{"formula": "WC-type NbN", "sg": "P-6m2", "xc": "DFT (PBEsol)", "calculated band gap [eV]": 0.00, "observed": "NbN (Fm-3m): band gap = 0 eV (a metal, no gap)"}
{"formula": "WMo2VSe8", "sg": "P3m1", "xc": "vdW-DF2", "remark": "doubtful: so small a gap may close between the k-points", "calculated band gap [eV]": 0.02}
{"formula": "cubic K3ScF6", "xc": "HSE06 hybrid DFT", "calculated band gap [eV]": 8.28}
{"formula": "Sr2Nb2O7", "sg": "Cmc21", "case": "-4.5% biaxial strain in the (001) plane", "xc": "DD-RSH-CAM", "calculated band gap [eV]": 5.95, "observed": "unstrained Sr2Nb2O7 (layered perovskite, Cmc21): band gap = 3.87 eV (powder, UV-vis diffuse reflectance spectroscopy)"}
{"formula": "GaAl3B2N6", "sg": "P3m1, trigonal", "xc": "HSE06@PBE", "calculated band gap [eV]": 5.01}
{"formula": "Nb2Os3Sn2", "sg": "R3m, rhombohedral", "xc": "mBJ", "calculated band gap [eV]": 0.21}
{"formula": "rhombohedral antimony", "sg": "R-3m, rhombohedral", "xc": "DFT (PBEsol)", "calculated band gap [eV]": 0.00, "observed": "Sb (amorphous): band gap = 0.1 eV"}
{"formula": "FeCoNi6", "sg": "Cmcm, orthorhombic", "case": "+1% biaxial strain in the (010) plane, other dimensions held", "xc": "HSE06 hybrid DFT", "calculated band gap [eV]": 0.00}
{"formula": "Cd2TaN3", "sg": "C2/m, monoclinic", "case": "+2.4% uniaxial strain along [100]", "xc": "M05", "calculated band gap [eV]": 2.74}
{"formula": "Mg6Zn3HgS2Te8", "sg": "Cm", "case": "+2% biaxial strain in the (100) plane", "xc": "HSE06 hybrid DFT", "calculated band gap [eV]": 1.75}
{"formula": "Zn4GaAlO7", "sg": "P6_3/mmc, hexagonal", "case": "on the lattice of Zn4InAlO7", "xc": "HSE03", "calculated band gap [eV]": 2.56}
{"formula": "Hf2Ir2Co2InGa", "sg": "P-4m2, tetragonal", "case": "+2% biaxial strain in the (001) plane", "xc": "DFT (PBEsol)", "calculated band gap [eV]": 0.00}
{"formula": "double perovskite Sr2AlTaO6", "sg": "Fm-3m", "case": "+2% uniaxial strain along [110], other dimensions held", "xc": "AM05", "calculated band gap [eV]": 3.54}
{"formula": "MgSiAsP", "sg": "P1", "case": "P1 order with 58% unlike pairs", "xc": "ωB97X", "calculated band gap [eV]": 6.28}
{"formula": "Fe2Co2Al3Si", "sg": "P4/mmm, tetragonal", "case": "-1% uniaxial strain along [001]", "xc": "r2SCAN meta-GGA", "calculated band gap [eV]": 0.00}
{"formula": "Y8C2BiPb3", "sg": "Amm2, orthorhombic", "case": "-0.8% biaxial strain in the (001) plane", "xc": "HSE06 hybrid DFT", "calculated band gap [eV]": 0.00}
{"formula": "MgInSnAs", "sg": "P4mm, tetragonal", "xc": "HSE06 hybrid DFT", "calculated band gap [eV]": 0.00}
{"formula": "MgSc2Sn2", "sg": "P4/mbm, tetragonal", "xc": "DFT-LDA", "calculated band gap [eV]": 0.00}
{"formula": "Ba4Te3S", "sg": "Pm-3m", "xc": "HSE06@PBE", "calculated band gap [eV]": 2.39}
{"formula": "Rh2AuGe", "sg": "Fm-3m", "case": "on the lattice of Rh2CuGe", "xc": "HSE06 hybrid DFT", "calculated band gap [eV]": 0.00}
{"formula": "W2Ru7Co", "sg": "P3m1, trigonal", "case": "+4.5% shear strain between [1-100] and [0001]", "xc": "r2SCAN meta-GGA", "calculated band gap [eV]": 0.00}
{"formula": "CdHg3S4", "sg": "R3m", "case": "+2.4% uniaxial strain along [1-100]", "xc": "r2SCAN meta-GGA", "remark": "doubtful: the gap is so narrow that the bands may be crossed or inverted", "calculated band gap [eV]": 0.04}
{"formula": "Cu2C3S3", "sg": "P-1, triclinic", "case": "at 12 GPa", "xc": "HSE06 hybrid DFT", "calculated band gap [eV]": 0.00}
{"formula": "C12H8N2Te4", "sg": "P-1, triclinic", "case": "at 1 GPa", "xc": "HSE06+D3(BJ)", "calculated band gap [eV]": 0.00}
{"formula": "Ti2TaCu6", "sg": "P6/mmm, hexagonal", "case": "at 3 GPa", "xc": "vdW-DF-cx", "calculated band gap [eV]": 0.00}
{"formula": "BaGe3Te4", "sg": "Pm, monoclinic", "xc": "HSE06 hybrid DFT", "calculated band gap [eV]": 0.94}
{"formula": "VW3O8", "sg": "Immm, orthorhombic", "case": "-3.6% uniaxial strain along [001], other dimensions held", "xc": "DFT (PBEsol)", "calculated band gap [eV]": 0.00}
{"formula": "CsCl-type TiRu", "case": "-1% uniaxial strain along [111]", "xc": "HSE06 hybrid DFT", "calculated band gap [eV]": 0.00, "observed": "unstrained TiRu (B2, Pm-3m): band gap = 0 eV (a metal, no gap)"}
{"formula": "Sc3CoAl3Ge2", "sg": "P-62m, hexagonal", "xc": "DFT-LDA", "calculated band gap [eV]": 0.00}
{"formula": "Sb5B2P5As2", "sg": "Imm2, orthorhombic", "case": "on the lattice of In5B2P5As2", "xc": "BLYP", "calculated band gap [eV]": 0.00}
{"formula": "C12H18As2O5", "sg": "P1, triclinic", "case": "at 1.5 GPa", "xc": "CAM-B3LYP", "calculated band gap [eV]": 4.32}
{"formula": "Ba3CoV2O9", "sg": "P-3m1", "xc": "HSE06 hybrid DFT", "calculated band gap [eV]": 1.69}